| crystal | symmetry | case | theory | remark | EA [eV] | experimental value |
|---|---|---|---|---|---|---|
| cubic GaP | - | (110)-oriented surface, 9.7-Å-thick slab | GGA-PBE | - | 4.28 | electron affinity = 3.74 eV ((110) face, photoemission ionisation energy less the band gap) |
| rhombohedral In2Ga2AlAs5 | #160 | (11-20)-oriented surface, 8.3-Å-thick slab | GGA-PBEsol | - | 4.02 | - |
| trigonal Ca2NH | #164 | (11-20)-oriented surface, 10.4-Å-thick slab | GGA-PBEsol | - | 1.57 | - |
| rhombohedral ordered In0.5Ga0.5Se | #160 | two-dimensional crystal, 1-layer slab | HSE06@PBE | doubtful | 4.14 | - |
| SnGeS2Se2 | - | two-dimensional crystal | HSE06 | - | 5.46 | - |
| trigonal PbSi2Ge3 | #156 | (11-20)-oriented surface, 8.3-Å-thick slab | GGA-PBE | - | 4.55 | - |
| rhombohedral SrSbSe3 | #148 | two-dimensional crystal, 2-layer | rev-vdW-DF2 | - | 4.77 | - |
| GeSb2Se2Te2 | - | two-dimensional crystal | optB88-vdW | doubtful | 5.69 | - |